compound	symmetry	system	functional	result	measured
CsSbTe2	R3m	-	hybrid DFT (HSE06)	lattice constant a 4.511 Å; lattice constant c 26.80 Å; density 5.377 g/cm³; mean distance to the nearest neighbour 3.272 Å; shortest distance from Te to its first shell of neighbours 3.092 Å; longest distance from Te to its first shell of neighbours 3.095 Å	-
monoclinic V2Ti2C3	C2/m, No. 12	-	DFT (r2SCAN)	lattice constant a 10.07 Å; lattice constant b 3.025 Å; lattice constant c 5.121 Å; density 5.127 g/cm³; mean distance to the nearest neighbour 2.038 Å; β of the conventional cell 104.0 °	-
tetragonal CoRh2MgC	P4/mmm, No. 123	-	DFT (r2SCAN)	lattice constant a 4.043 Å; lattice constant c 3.777 Å; density 8.095 g/cm³; mean distance to the nearest neighbour 2.118 Å	-
monoclinic Ta2YLaO8	C2, No. 5	+1% biaxial strain in the (001) plane	DFT (r2SCAN)	lattice constant a 7.190 Å; lattice constant b 11.33 Å; lattice constant c 5.124 Å; density 7.524 g/cm³; mean distance to the nearest neighbour 1.977 Å; shortest distance from Y to its first shell of neighbours 2.332 Å	-
monoclinic Cu2B2S3Se	Pc, No. 7	-3% uniaxial strain along [100]	DFT (r2SCAN)	lattice constant a 5.612 Å; lattice constant b 7.247 Å; lattice constant c 5.850 Å; density 4.631 g/cm³; mean distance to the nearest neighbour 2.023 Å; shortest distance from S to its first shell of neighbours 1.912 Å	-
1T-SiTe2	P-3m1	-2.4% uniaxial strain along [1-100]	r2SCAN+D3(BJ)	lattice constant a 3.727 Å; lattice constant c 6.759 Å; density 5.671 g/cm³; mean distance to the nearest neighbour 2.692 Å; shortest distance from Si to its first shell of neighbours 2.692 Å; longest distance from Si to its first shell of neighbours 2.711 Å	unstrained SiTe2 (CdI2 type, P-3m1): density = 4.39 g/cm³ (pycnometry)
orthorhombic NiNb	Pmma, No. 51	+2.4% uniaxial strain along [001]	DFT (r2SCAN)	lattice constant a 4.332 Å; lattice constant b 2.680 Å; lattice constant c 4.878 Å; density 8.891 g/cm³; mean distance to the nearest neighbour 2.638 Å; shortest distance from Ni to its first shell of neighbours 2.638 Å	-
ScIn3S6	R-3	+0.5% biaxial strain in the (10-10) plane	DFT (r2SCAN)	lattice constant a 6.556 Å; lattice constant c 35.51 Å; density 4.364 g/cm³; mean distance to the nearest neighbour 2.565 Å; shortest distance from Sc to its first shell of neighbours 2.568 Å; longest distance from Sc to its first shell of neighbours 2.622 Å	-
orthorhombic ordered InTe0.5S0.5	Ima2, No. 46	+1.2% biaxial strain in the (001) plane	DFT (r2SCAN)	lattice constant a 6.933 Å; lattice constant b 8.480 Å; lattice constant c 8.240 Å; density 5.338 g/cm³; mean distance to the nearest neighbour 2.822 Å; shortest distance from In to its first shell of neighbours 2.504 Å	-
triclinic ordered Na0.25Li0.75O	P1, No. 1	P1 order	DFT (PBEsol)	lattice constant a 3.510 Å; lattice constant b 3.853 Å; lattice constant c 6.562 Å	-
monoclinic SiO2	Cc, No. 9	+0.75% biaxial strain in the (001) plane	hybrid DFT (HSE06)	lattice constant a 5.137 Å; lattice constant b 8.843 Å; lattice constant c 8.384 Å; density 2.096 g/cm³; mean distance to the nearest neighbour 1.606 Å; shortest distance from O to its first shell of neighbours 1.603 Å	SiO2 (Cc): a = 18.54, b = 4.99, c = 23.83 Å (X-ray diffraction, on the paper's own axes); unstrained SiO2 (tridymite (monoclinic), Cc): density = 2.27 g/cm³
orthorhombic AlGa3PAs3	Pmm2, No. 25	-	hybrid DFT (HSE06)	lattice constant a 3.975 Å; lattice constant b 7.950 Å; lattice constant c 5.620 Å; density 4.599 g/cm³; mean distance to the nearest neighbour 2.415 Å; shortest distance from Ga to its first shell of neighbours 2.382 Å	-
orthorhombic CoIrZr	Imma, No. 74	-1% biaxial strain in the (010) plane	DFT (r2SCAN)	lattice constant a 4.862 Å; lattice constant b 5.271 Å; lattice constant c 6.981 Å; density 12.71 g/cm³; mean distance to the nearest neighbour 2.593 Å; shortest distance from Co to its first shell of neighbours 2.431 Å	-
LaTlSeTe	P-6m2	-	hybrid DFT (HSE06)	lattice constant a 4.509 Å; lattice constant c 16.00 Å; density 6.481 g/cm³; mean distance to the nearest neighbour 3.186 Å; shortest distance from Se to its first shell of neighbours 3.033 Å; longest distance from Se to its first shell of neighbours 3.422 Å	-
rhombohedral Bi8Te3	R-3m, No. 166	at 4 GPa	DFT (r2SCAN)	lattice constant a 4.415 Å; lattice constant c 64.07 Å; density 9.463 g/cm³; mean distance to the nearest neighbour 3.052 Å; shortest distance from Bi to its first shell of neighbours 3.024 Å; longest distance from Bi to its first shell of neighbours 3.206 Å	-
monoclinic Ge2S2SeTe	Pm, No. 6	+0.5% biaxial strain in the (100) plane	r2SCAN+D3(BJ)	lattice constant a 6.278 Å; lattice constant b 3.427 Å; lattice constant c 6.418 Å; density 5.002 g/cm³; mean distance to the nearest neighbour 2.461 Å; shortest distance from Ge to its first shell of neighbours 2.361 Å	-
tetragonal LuLiO2	I41/amd, No. 141	+0.75% biaxial strain in the (110) plane	hybrid DFT (HSE06)	lattice constant a 4.366 Å; lattice constant c 10.24 Å; density 7.278 g/cm³; mean distance to the nearest neighbour 2.202 Å; shortest distance from Lu to its first shell of neighbours 2.202 Å; longest distance from Lu to its first shell of neighbours 2.270 Å	unstrained LuLiO2 (tetragonal, α-LiFeO2 type, I41/amd): a = 4.37, c = 9.95 Å (X-ray diffraction)
rhombohedral SnAu6Rb2Si	R3m, No. 160	-	DFT (r2SCAN)	lattice constant a 6.965 Å; lattice constant c 18.31 Å; density 9.710 g/cm³; mean distance to the nearest neighbour 2.714 Å	-
thiourea (CH4N2S)	Pnma, No. 62	at 4.5 GPa	r2SCAN+D3(BJ)	lattice constant a 6.602 Å; lattice constant b 7.916 Å; lattice constant c 5.243 Å; density 1.845 g/cm³; mean distance to the nearest neighbour 1.140 Å; shortest distance from N to its first shell of neighbours 1.012 Å	CH4N2S (Pnma): a = 7.657, b = 8.588, c = 5.485 Å (diffraction, on the paper's own axes)
tetragonal SnPb4STe4	I4/mmm, No. 139	-	hybrid DFT (HSE06)	lattice constant a 4.535 Å; lattice constant c 31.86 Å; density 7.551 g/cm³; mean distance to the nearest neighbour 3.098 Å; shortest distance from Sn to its first shell of neighbours 3.119 Å; longest distance from Sn to its first shell of neighbours 3.207 Å	-
NbW4Mo5	P4/mmm	+2% uniaxial strain along [001]	DFT (r2SCAN)	lattice constant a 3.158 Å; lattice constant c 16.20 Å; density 13.45 g/cm³; mean distance to the nearest neighbour 2.749 Å; shortest distance from W to its first shell of neighbours 2.738 Å; longest distance from W to its first shell of neighbours 2.760 Å	-
RaSb2O6	P-31m	+1.5% biaxial strain in the (0001) plane	hybrid DFT (HSE06)	lattice constant a 5.415 Å; lattice constant c 5.904 Å; density 6.265 g/cm³; mean distance to the nearest neighbour 2.096 Å; shortest distance from Sb to its first shell of neighbours 2.007 Å; longest distance from Sb to its first shell of neighbours 2.007 Å	-
Hf2Ga3	Cmcm	-	DFT (PBEsol)	lattice constant a 3.313 Å; lattice constant b 25.23 Å; lattice constant c 4.173 Å; density 10.78 g/cm³; mean distance to the nearest neighbour 2.615 Å	-
monoclinic Ag4Au3Mg2	C2/m, No. 12	at 20 GPa	DFT (r2SCAN)	lattice constant a 8.963 Å; lattice constant b 3.912 Å; lattice constant c 8.325 Å; density 13.00 g/cm³; mean distance to the nearest neighbour 2.727 Å; shortest distance from Au to its first shell of neighbours 2.715 Å	-
monoclinic ordered Sn0.2Ge0.8Se	C2/m, No. 12	-	DFT (PBEsol)	lattice constant a 13.22 Å; lattice constant b 3.983 Å; lattice constant c 9.782 Å; density 5.957 g/cm³; mean distance to the nearest neighbour 2.757 Å; β of the conventional cell 119.5 °	-
cubic GaNiIrMg	F-43m, No. 216	-	DFT (PBEsol)	lattice constant a 5.986 Å; density 10.68 g/cm³; mean distance to the nearest neighbour 2.592 Å	-
tetragonal InIr3La2Si4	P-4m2, No. 115	at 1.5 GPa	DFT (r2SCAN)	lattice constant a 4.253 Å; lattice constant c 10.22 Å; density 9.721 g/cm³; mean distance to the nearest neighbour 2.604 Å; mean distance from the In site to its 4 nearest neighbours 2.630 Å	-
β-Cr2N	P-31m, No. 162	-2.4% uniaxial strain along [0001]	DFT (r2SCAN)	lattice constant a 4.806 Å; lattice constant c 4.278 Å; density 6.869 g/cm³; mean distance to the nearest neighbour 1.912 Å; shortest distance from Cr to its first shell of neighbours 1.906 Å; longest distance from Cr to its first shell of neighbours 1.933 Å	unstrained Cr2N (hexagonal, P-31m): density = 6.51 g/cm³ (theoretical); unstrained Cr2N (ε-Cr2N, hcp Cr with ordered N, P-31m): a = 4.806, c = 4.479 Å (N-rich phase boundary, superstructure cell)
tetragonal WO3	P-421m, No. 113	-	DFT (r2SCAN)	lattice constant a 7.595 Å; lattice constant c 3.888 Å; density 6.865 g/cm³; mean distance to the nearest neighbour 1.798 Å; shortest distance from O to its first shell of neighbours 1.777 Å; longest distance from O to its first shell of neighbours 2.013 Å	WO3 (monoclinic, P21/c): density = 7.2 g/cm³
trigonal Hf5S2Se6Te2	P3m1, No. 156	+2.4% biaxial strain in the (0001) plane	r2SCAN+D3(BJ)	lattice constant a 3.846 Å; lattice constant c 30.97 Å; density 7.054 g/cm³; mean distance to the nearest neighbour 2.676 Å; shortest distance from Te to its first shell of neighbours 2.878 Å; longest distance from Te to its first shell of neighbours 2.888 Å	-
GaAl3P4	Pmm2	-1.5% biaxial strain in the (100) plane	DFT (PBEsol)	lattice constant a 3.905 Å; lattice constant b 7.615 Å; lattice constant c 5.374 Å; density 2.853 g/cm³; mean distance to the nearest neighbour 2.342 Å; shortest distance from Ga to its first shell of neighbours 2.339 Å	-
triclinic C24H18N6	P-1, No. 2	at 1 GPa	HSE06+D3	lattice constant a 6.619 Å; lattice constant b 8.248 Å; lattice constant c 9.430 Å; density 1.471 g/cm³; mean distance to the nearest neighbour 1.152 Å; shortest distance from H to its first shell of neighbours 1.019 Å	C24H18N6 (P-1): a = 6.899, b = 8.655, c = 9.67 Å (single crystal, 298 K, single-crystal X-ray diffraction, on the paper's own axes)